First-principles data

According to r2SCAN+U+rVV10, PuMnCsI6 (P312, trigonal) has a V/N of 48.7 Å³/atom.
According to r2SCAN, Al3Zn3Zr2 (Pmmm, orthorhombic) has a V/N of 16.6 Å³/atom.
At the r2SCAN+rVV10 level, SrLaAgTe3 (C2/m) shows a V/N of 33.4 Å³/atom.
According to r2SCAN, GaSrSi (P-6m2, hexagonal) has a V/N of 23.9 Å³/atom.
At the r2SCAN level, SrVO2(SeO3)F (Pbca) shows a V/N of 14.1 Å³/atom. Experiment gives it a volume of 14.10 Å³/atom (293 K, diffraction).
At the r2SCAN+U level, CoCu3F8 (P1, triclinic) shows a V/N of 13.3 Å³/atom.
At the r2SCAN+rVV10 level, Cs5U2S4ICl8 (Immm) shows a V/N of 33.6 Å³/atom.
According to r2SCAN+rVV10, OsRb2O3 (P6_3/m, hexagonal) has a V/N of 23.5 Å³/atom.